First-principles data

a hybrid's calculation of manganese's light (HSE06 ΔSCF on r²SCAN+U's structure, scaled to measurement) predicts that calcium zinc oxysulfide [P6₃mc] has a Mn²⁺ photoluminescence (PL) energy of 1.94 eV.

VASP (PBE, initial state) predicts that the −0.5%-strained surface terminated by HO–Si–NH–Si(O)(O)–OH dimers has a ΔBE(O 1s) of -0.54 eV and a ΔE_B(Si 2p) of the right atom of 1.72 eV.

r2SCAN gives a B2 CdAu(221) slab [Pm-3m] a surface energy per unit area of 0.80 J/m2.

r2SCAN predicts that CaPF₆Cl [P-1] has a ΔE_f of -3.04 eV per atom.